Simulation summary

1. strontium tin selenide (SrSn₂Se₄) (Fdd2): AM05 (remark: it relaxed far from the starting structure) calculated lowest direct bandgap 1.19 eV
2. TlAsSe2 (P21/c): BEEF-vdW (remark: it relaxed far from the starting structure) calculated lowest direct bandgap 1.33 eV
3. BiVO₂(SeO₃)₂ (P2₁/c): PBE+D3 calculated lowest direct bandgap 2.52 eV
4. α-Bi₂O₃ (P2₁/c), on the r2SCAN structure: DD-RSH-CAM with spin-orbit coupling calculated lowest direct bandgap 3.79 eV; vs lab value: Bi2O3 (β, tetragonal, P-421c): band gap = 2.58 eV
5. zircon (ZrSiO₄), on the r2SCAN structure: HLE17 calculated lowest direct bandgap 5.02 eV
6. rocksalt CsF (Fm-3m): hybrid DFT (HSE06) calculated lowest direct bandgap 7.54 eV
7. thallium bismuth telluride (TlBiTe₂) (R-3m): HSEsol calculated lowest direct bandgap 0.57 eV
8. cyanospinel K₂Hg(CN)₄: BEEF-vdW calculated lowest direct bandgap 5.82 eV
9. elpasolite Cs₂NaFeCl₆: r2SCANh calculated lowest direct bandgap 2.79 eV; vs lab value: band gap = 2.48 eV (cubic ordered double perovskite, single crystal, 90 K, optical absorption)
10. layered monoclinic GeS₂: LAK calculated lowest direct bandgap 2.94 eV
11. rock-salt KCl (Fm-3m): BEEF-vdW calculated lowest direct bandgap 5.14 eV; vs lab value: band gap = 8.7 eV (rock salt, mostly low-temperature values)
12. Dy4GaSbS9 (Aea2): RPBE (remark: 4f levels left out) calculated lowest direct bandgap 2.31 eV; vs lab value: band gap = 2.58 eV (orthorhombic)